Computed values

r2SCAN meta-GGA predicts that PbSi3C2Ge2 in Cmm2 has a lattice constant a of 6.348 Å, a lattice constant b of 7.906 Å, a lattice constant c of 5.372 Å, a density of 5.676 g/cm³, a mean distance to the nearest neighbour of 2.106 Å and a shortest distance from Pb to its first shell of neighbours of 2.498 Å.
DFT (PBEsol) gives InGaAsSb in P3m1 a lattice constant a of 4.292 Å, a lattice constant c of 7.145 Å, a density of 5.554 g/cm³ and a mean distance to the nearest neighbour of 2.608 Å.
DFT (PBE) predicts that orthorhombic Ca3Ni7Si4 in Pnnm has a lattice constant a of 8.759 Å, a lattice constant b of 12.28 Å and a lattice constant c of 3.892 Å.
When Zr2Au (I4/mmm) is measured, a = 3.272, c = 11.5 Å (diffraction). DFT (PBEsol) gives tetragonal Zr2Au in I4/mmm a lattice constant a of 3.265 Å, a lattice constant c of 11.53 Å, a density of 10.25 g/cm³ and a mean distance to the nearest neighbour of 2.954 Å.